DFT results

We ran r²SCAN on a (100) slab of CoIrP (space group F4̄3m, No. 216) (terminated by half a layer of P over CoIr) and found that its E_surf is 2.2 J/m².

We ran r²SCAN on a (101̄0) slab of Sc₅Te₃ (space group P6₃/mcm, No. 193) (terminated by Te over Sc) and found that its E_surf is 0.6 J/m².

We ran r²SCAN on a neutral Ga vacancy in Y3GaO6 (space group Cmc21) (Ga-rich) and found that its energy of formation is 8.4 eV.

When the (001) surface of NiV2O6·4H2O (space group C2/c) (ending in H over O (out of VO2H2), O, VOH2 (out of VO2H2) and 2 O, from the bulk band edges) is calculated with HSE06, the CBM depth below vacuum is 4.3 eV.

We ran r²SCAN on a neutral missing Ag atom in MgAg₂Zn (space group Fm3̄m, No. 225) (Ag-rich) and found that its unrelaxed E_form is 0.77 eV and its change in total magnetization is 0.0 μB.

We ran r²SCAN+rVV10 on zero-dimensional perovskite tetracesium lead hexabromide and found that its volume per atom is 42 Å^3/atom. Experimentally, it has a volume of 42.74 Å³/atom (293 K, diffraction).

When antisite S on the Ga sublattice in hexagonal gallium(III) sulfide (space group P6₁, No. 169) (site 6a: 0.02 0.36 0.66) is calculated with r²SCAN with HSE06 band edges, the (3-/2-) CTL above the VBM is 2.03 eV and the (3-/2-) CTL below the CBM is 0.89 eV.

We ran r²SCAN on the (10-10) surface of ZrV2 (space group P63/mmc) (ending in Zr2V over 2 V) and found that its site-projected magnetic moment of the outermost V atoms is 1.93 μB.

When a F-on-O substitution in antiperovskite Ca₃SnO (under the most favorable growth conditions for the defect) is calculated with r²SCAN with HSE06 band edges, the defect formation energy at the valence band maximum (q = +1) is 0.08 eV and the defect formation energy at the valence band maximum (q = 0) is 0.45 eV.

We ran HSE06 on Li on Zn's site in Zn2MoO4(TeO3) (space group P21) (site 2a at 0.02 0 0.26) and found that its (-/+) CTL above the VBM is 1.34 eV and its (-/+) CTL below the CBM is 3.46 eV.

We ran r²SCAN+U on a neutral V vacancy in VSiF6 (space group R-3) (V-rich) and found that its energy of formation is 4.1 eV.

When a (110) slab of ZrAu₂ (space group I4/mmm, No. 139) (terminated by ZrAu₂ over ZrAu₂) is calculated with r²SCAN, the directionally averaged tensile surface stress is 3.3 N/m.